Calculated properties

[DFT-PBEsol] ScFe4P2 (001) (space group P4_2/mnm, #136), 5.3 Å film: average distance from each atom to its closest neighbor = 2.297 Å, slab thickness between the outermost nuclei = 3.741 Å, minimum nearest-neighbour distance = 2.232 Å
[DFT-PBEsol] ZrS2I2, substitutional Br impurity at the I site (BrI) in a sheet, 1 in 12: electron affinity χ = 4.61 eV
[r2SCAN+rVV10] Ca3CoIn3Sn2 (space group P-62m, #189), neutral antisite Sn on the Ca sublattice (SnCa), 27-atom cell, from the pure elements (remark: doubtful: it includes the strain energy of another functional's geometry): E_f = 1.19 eV
[DFT-PBEsol] Sr2ZnGa2 (010) (space group C2/m, #12), 9.4 Å film: average distance from each atom to its closest neighbor = 2.809 Å, slab thickness between the outermost nuclei = 7.265 Å, minimum nearest-neighbour distance = 2.408 Å
[DFT-PBEsol] AgCu2Sn4, (10-11)-cut slab, about 7 Å thick (on the ordered crystal's own axes), with Bi for the outermost Sn: electronic DOS in a window of about ±0.2 eV centered on the Fermi energy = 0.357 states/eV per atom
[DFT-HSE06] Ti6NiAg3Al2 (space group I4mm, #107) (remark: doubtful: it includes the strain energy of another functional's geometry): formation energy per atom = -0.07 eV/atom
[DFT-HSE06] Ti2ZnN (space group P63/mmc), (10-10) surface, 5.2 Å film: electronic DOS in a window of about ±0.2 eV centered on the Fermi energy = 0.439 states/eV per atom
[DFT-r2SCAN] SnGe (space group P21): formation energy per atom = 0.15 eV/atom
[DFT-HSE06] Ni6Cu3Sn2Sb (10-10) (space group P-3m1, #164), 3.6 Å film: work function φ = 4.31 eV
[DFT (LDA)] WTi2VC4 (space group R-3m, #166), neutral antisite vanadium on the W sublattice, 32-atom cell, from the pure elements (remark: doubtful: it includes the strain energy of another functional's geometry): E_f = -0.88 eV
[DFT-r2SCAN] In3Ga2AlAs6 (space group Pm), neutral Ga interstitial, 24-atom cell: maximum change in position of a host atom = 0.247 Å
[HSE12s] BaPb3 (0001) (space group R-3m, #166), 5.7 Å film: calculated energy gap = 0.00 eV; vs measured: bulk BaPb3 (R-3m): band gap = 0 eV (a metal, no gap)
[r2SCAN+SOC] Hf2MoGa5 (space group I4/mmm, #139), neutral antisite Ga on the Hf sublattice (GaHf), 32-atom cell, from the pure elements (remark: doubtful: it includes the strain energy of another functional's geometry): E_f = 1.89 eV
[rMS-RPBEl] Rh5GaS8 (space group F222, #22), substitutional N impurity at the S site (NS) (next to 1 Ga and 3 Rh), 1 in 16 (remark: doubtful: it includes the strain energy of another functional's geometry): substitution energy = 2.47 eV
[MS2] cubic antiperovskite Ca3GeO (space group Pm-3m, #221): V/N = 21.0 Å³/atom; vs measured: volume = 21.14 Å³/atom (diffraction)
[AM05] Cu2HgSnS4 (space group I-42m), Ge substituting for Sn, 1 in 4: calculated HOMO-LUMO gap = 0.021 eV
[DFT-r2SCAN] Sc6RuGe2 (space group P-62m): lattice constant a = 7.258 Å, cell parameter along the c axis = 4.032 Å, mass per unit volume = 4.658 g/cm3, average distance from each atom to its closest neighbor = 2.810 Å, minimum nearest-neighbour distance = 2.696 Å
[r2SCAN+rVV10] Hg2Zn6S5Se3 (space group R3m, #160), neutral S vacancy (VS) (site 2 of 5), 48-atom cell, from the pure elements: E_f = 2.46 eV
[BLYP] La2O (space group P4/mmm), (110) surface, 7.7 Å film: work function φ = 1.23 eV
[DFT-HSE06] ordered Hf0.5Ti0.5S2 (100) (space group P2_1, #4), 17.4 Å film: electron affinity χ = 5.34 eV
[DFT-PBEsol] CaYS2 (space group P6_3/mmc, #194): formation energy per atom = -2.13 eV/atom
[OFR2] In7PAs4Sb2 (space group R3m), neutral In-on-As antisite (site 4 of 4), 42-atom cell, from the pure elements (remark: doubtful: it includes the strain energy of another functional's geometry): E_f = 2.05 eV
[DFT (LDA)] hexagonal GST-147, substitutional Y impurity at the Sb site (YSb) (site 1 of 2), 1 in 12 (remark: doubtful: it includes the strain energy of another functional's geometry): substitution energy = -2.75 eV
[PET-OMat-S (machine-learned potential)] Ta5Fe (space group C2/m, #12): formation energy per atom = -0.03 eV/atom
[DFT-PBEsol] CdSnGe2O6 (space group C2/c), (010) surface, 10.0 Å film: calculated Eg^dir = 1.448 eV
[DFT-r2SCAN] Zr6Ru5Pd (001) (space group Immm, #71), 6.9 Å film: electronic DOS in a window of about ±0.2 eV centered on the Fermi energy = 0.707 states/eV per atom
[DFT-r2SCAN] Ga2Se2Te (space group I4_1md, #109), substitutional Pb impurity at the Ga site (PbGa), 1 in 12: substitution energy = 1.38 eV
[DFT-r2SCAN] InSb2 (space group P6/mmm, #191): mass per unit volume = 7.105 g/cm3, average distance from each atom to its closest neighbor = 3.115 Å, average nearest-neighbor distance around Sb (CN = 11) = 3.393 Å
[DFT-r2SCAN] In2TeMoO8 (010) (space group Cmmm, #65), 6.9 Å film: E_vac − E_VBM = 5.78 eV
[DFT-r2SCAN] V4CrMn3 (space group P4/mmm), (110) surface, 8.0 Å film: work function φ = 4.83 eV
[DFT-PBEsol] Ge2Sb2SeTe4 (space group Cm, #8) (remark: without LO-TO splitting): highest-frequency Γ mode without LO–TO splitting = 163 cm-1
[DFT-r2SCAN] Na5NpO6 (space group C2/m, #12), substitutional Sr impurity at the Na site (SrNa) (site 3 of 3), 1 in 15: substitution energy = -2.76 eV